Simulation summary

ScHI2 in R3m was studied in HSE06+D3, where its theoretical minimum direct band gap equals 3.330 eV and its directionally averaged hole effective mass (harmonic mean) equals 0.932 m0.

Within PBEsol, PbCa2NP in P4/mmm is found to have a volume per atom of 21.1 Å³/atom.

Within PBEsol, MnPd2Li in Fm-3m is found to have a D(E) averaged from about 0.2 eV below to about 0.2 eV above E_F of 0.290 states/eV per atom, a ⟨v_F⟩ of 6.489 10⁵ m/s, a DOS spin polarization near E_F of -5.69 %, a polycrystalline shear modulus in the Voigt-Reuss-Hill approximation of 49.68 GPa, an aggregate Young's modulus Y (VRH) of 131.3 GPa and a c11 of 159.7 GPa.

TiMo8 in I4/mmm was studied in PET-OMat-S (machine-learned potential), where its c44 equals 80.67 GPa, its polycrystalline Poisson's ratio ν (Hill average) equals 0.316, its isotropic aggregate V_P equals 6.170 km s⁻¹, its polycrystalline shear wave velocity equals 3.199 km s⁻¹ and its Debye temperature derived from elastic moduli equals 425.1 K.

Within HSE06, ordered AuTe0.25Se0.25S1.5 in P1 (on the lattice of Ag4TeSeS6) is found to have a theoretical minimum direct band gap of 1.839 eV and a median ħω of optical transitions of 4.750 eV.

C13P2 in R-3m was studied in PET-MAD-S 1.6 (machine-learned potential), where its bulk modulus B equals 356 GPa.

Within revTPSS, CuAl2PS2 in I-4m2 is found to have a theoretical minimum direct band gap of 1.229 eV.

WFe2AuN in P4/mmm (on the lattice of CrFe2AuN) was studied in mBEEF, where its net magnetization equals 1.02 μB per atom.

Within PBEsol, ordered Na0.75Li0.25O in Amm2 is found to have a lowest optical-branch frequency at the BZ center (negative for an imaginary mode) of 28.53 cm-1.

La2AlLuO6 in Pm (+2% uniaxial strain along [001]) was studied in PBEsol, where its largest O–ligand distance in the first coordination shell equals 2.456 Å and its average strain perpendicular to the loading direction equals -0.615 %.

AsCl3 (arsenic trichloride) in R-3 was studied in HSE06+D3, where its theoretical minimum direct band gap equals 5.100 eV.

Sc2MnCuSi4 in Amm2 was studied in GAM (remark: doubtful: it includes the strain energy of another functional's geometry), where its E_form equals -0.56 eV/atom.

Within PET-OMat-S (machine-learned potential), GdCoPbSi2 in Ama2 is found to have a polycrystalline shear modulus in the Voigt-Reuss-Hill approximation of 38.30 GPa, an aggregate Young's modulus Y (VRH) of 100.5 GPa, a highest Γ-point phonon frequency of the simulation cell of 373.1 cm-1, a ΔE relative to the I4mm configuration of -35.17 meV/atom, a polycrystalline Poisson's ratio ν (Hill average) of 0.312 and an isotropic aggregate V_P of 4.106 km s⁻¹.

Within PBEsol, Nb4MnCrB4 in P4/m is found to have a lowest optical-branch frequency at the BZ center (negative for an imaginary mode) of 151.5 cm-1.

Within HSE06, CrAsS4 in C2/m (started as C2/m (form 1)) is found to have a net magnetization of 0.50 μB per atom.

TiW2Al6 in C222 (at 6 GPa) was studied in WC, where its D(E) averaged from about 0.2 eV below to about 0.2 eV above E_F equals 0.781 states/eV per atom.

Within HSE06, Cu2MoO4 in Fd-3m is found to have a lattice parameter a of 8.726 Å, a density ρ of 5.740 g/cm3 and an average nearest-neighbor distance of 1.911 Å.

Within PBEsol, VMn2Ge in P4/mmm is found to have a net magnetization of 0.24 μB per atom.

Ti3Se4 in C2/m (+1.5% uniaxial strain along [001]) was studied in PBEsol+DMFT, where its theoretical bandgap energy equals 0.00 eV. Experimentally, unstrained Ti3Se4 (C2/m) has a band gap of 0 eV (metallic, no gap).

Within PBEsol, Pt5GaAs in P4/mmm is found to have an E_form of -0.36 eV/atom.

Within EAM (force field), CoCu2Ti4 in R-3m (remark: doubtful: it relaxed to a cell whose proportions differ from the given one's by over 8%) is found to have a volume per atom of 15.2 Å³/atom.

Within GW (G0W0@PBEsol), a sheet of Hf4ZrSe10 is found to have a theoretical bandgap energy of 1.76 eV.

Within PBEsol, In2Sn in Fm-3m is found to have an E_form of 0.06 eV/atom.

Within BEEF-vdW, CdZn6S7 in R3m is found to have an electron effective mass m* of 0.18 m0.